DFT results

formula & case & method & volume [Å³ per atom] & lab value \\
\hline
chalcopyrite silver thioaluminate & (100) in-plane biaxial strain of +2% & hybrid DFT (HSE06) & 21.6 & unstrained AgAlS2 (I-42d): volume 20.80 Å³/atom (diffraction) \\